Simulation summary

rhombohedral Ca3MoO6 [R-3] by HSE06 => calculated energy gap 4.02 eV
monoclinic Tl3CdCl5 [C2/m], (100) slab by r²SCAN+rVV10 => E_surf 0.23 J/m^2
L12 Pt3Al, (111) slab by r2SCAN => electron work function 5.09 eV
cubic LiCo4AlO8 [F-43m] by HSE06 => calculated energy gap 4.03 eV
tetragonal CsGd2Ru8Si4As4 [P4/mmm] by r2SCAN => heat of formation -0.68 eV/atom
RbGaO2 [Pbca] by r2SCAN => calculated energy gap 3.83 eV
monoclinic Al2V4O13 [C2/m] by r2SCAN => shear modulus 60 GPa, elastic modulus (E) 152 GPa
rhombohedral Mn7Ni8Al5 [R3m], (11-20) slab by r2SCAN => E_surf 1.80 J/m^2
cubic Hf7Nb2N9 [Fm-3m] by PBEsol => density ρ 12.84 g/cm3, signed distance to the hull of all other phases (positive above) 42 meV atom⁻¹, DOS at E_F 0.35 per eV per atom
orthorhombic Cu2MgSiTe4 [Pmn21] by r²SCAN+rVV10 => heat of formation -0.26 eV/atom
triclinic GdAg15Al7[BO3(OH)](BO4)7 [P1] by HSEsol => calculated energy gap 2.36 eV
trigonal Ru2Rh3 [P-3m1] by r2SCAN => shear modulus 174 GPa, elastic modulus (E) 437 GPa
orthorhombic RhBi4 [Fddd] by r²SCAN+rVV10 => heat of formation -0.06 eV/atom
MnGa3Nb12O35F [P1] by HSE06 => calculated energy gap 3.23 eV
wolframite NiWO4, (010) slab, slab: large by the study of adsorption in HSE06+D4 (starting from r²SCAN's structures) => HSE06-D4 adsorption energy of OH 1.98 eV
Ti2OsIr2Ge2 [R3m] by r2SCAN => shear modulus 102 GPa, elastic modulus (E) 266 GPa
rhombohedral CePmN2 [R-3m], single oxygen impurity atom by r2SCAN => heat of solution of oxygen on the nitrogen sublattice -6.57 eV, N-site substitutional solution enthalpy of O at solute saturation 0.02 eV, misfit volume of substitutional oxygen on the nitrogen sublattice -1.6 Å3
trigonal Ge3Te2Se [P-3m1] by the study of doping limits (r²SCAN+rVV10, against HSE06's band edges) => E_C − E_F at the n-type doping limit 0.51 eV, Fermi-level limit for hole doping, measured upward from the top of the valence band -0.78 eV, minimum of the electron and hole doping limits -0.78 eV
Sr2InSbO6 [P21/c] by HSE06 => calculated energy gap 3.56 eV [measured: band gap 4.2 eV (powder, diffuse reflectance)]
Li2Y14SnSi15 [Pmm2] by r2SCAN => heat of formation -0.81 eV/atom
trigonal Li2Ir [P-3m1] by r2SCAN => V/N 14.5 Å^3/atom
LiSc2(SH)S3 [Pm] by r2SCAN => magnetic moment 0.00 μB per atom
orthorhombic NiTi(PO4)2 [Pnnm] by r²SCAN+U => volume expansion upon Li insertion 3.7 %, average Li insertion potential vs. Li metal 2.91 V, energy of the Li-filled structure relative to competing phases 39 meV atom⁻¹, number of Li atoms inserted per formula unit 1, avg. E_bind per interstitial Li atom 2.91 eV
tetragonal LiBaAl3N4 [I41/a] by r2SCAN => density ρ 4.30 g/cm3, signed distance to the hull of all other phases (positive above) 32 meV atom⁻¹, crystal binding energy relative to isolated atoms 5.02 eV/atom